{"formula": "RbNCO", "sg": "R3m", "xc": "vdW-DF2", "calculated direct gap E_g,dir [eV]": 3.959}
{"formula": "HgSe", "sg": "P3221", "case": "-0.75% uniaxial strain along [1-100]", "xc": "SCAN0", "calculated direct gap E_g,dir [eV]": 2.932, "measured": "unstrained HgSe (F-43m): band gap 0.0 eV (zero-gap material)"}
{"formula": "In5N4P", "sg": "R3m", "xc": "LDA", "D(E) averaged from about 0.2 eV below to about 0.2 eV above E_F [states/eV per atom]": 0.065}
{"formula": "rhombohedral Ga5N2As3", "sg": "R3m", "case": "under an applied pressure of 3 GPa", "xc": "PET-OMat-S (machine-learned potential)", "remark": "without LO-TO splitting", "top zone-centre optical mode [cm⁻¹]": 594}
{"formula": "omeiite (OsAs2)", "xc": "HSE", "calculated band gap [eV]": 1.3, "measured": "optical gap 0.9 eV (298 K, approximate, diffuse reflectance)"}
{"formula": "monoclinic SrHfV2O8 (strontium hafnium vanadium oxide)", "sg": "C2/m", "case": "+1.5% axial strain along [001] at fixed cross-section", "xc": "r²SCAN0", "calculated direct gap E_g,dir [eV]": 5.724}
{"formula": "rhombohedral Ga2O3 (gallium oxide)", "sg": "R-3", "xc": "DD-r²SCANH", "calculated band gap [eV]": 5.9, "measured": "Ga2O3 (beta, monoclinic, C2/m): band gap 4.85 eV"}
{"formula": "LaRu2GeP", "sg": "I4mm", "case": "-1% biaxial strain in the (001) plane", "xc": "r²SCAN+D3(BJ)-ATM", "mean atomic volume [Å3/atom]": 18}